(11-20)-oriented ordered In0.5Al0.5N surface [P3m1], 8.3 Å film / HSE06@PBE / calculated direct band gap: 1.875 eV [lab value: In0.5Al0.5N (alloy, wurtzite, P63mc): optical gap = 2.56 eV (film, sputtered on sapphire, degenerate n-type 10^20-10^21 cm-3, Burstein-Moss shifted)]
WMoSe4 [Pmmn], sheet, 5 layers / HSE06@PBE / calculated direct band gap: 1.600 eV [lab value: bulk WMoSe4 (alloy, P63/mmc): smallest direct gap = 1.6 eV (80 K, reflectance)]